Computed values

brucite MgH2O2 (P-3m1) by MACE-MPA-0+D3(BJ) (machine-learned potential) (remark: without LO-TO splitting) => highest-frequency Γ mode without LO–TO splitting 3760 cm⁻¹ [measured: highest zone-centre phonon = 3698 cm⁻¹ (brucite, powder, FTIR)]
orthorhombic Fe2Pt3MnNi2 (Pmm2) by SevenNet-0 (machine-learned potential) (remark: not the ground state; without LO-TO splitting) => highest-frequency Γ mode without LO–TO splitting 199 cm⁻¹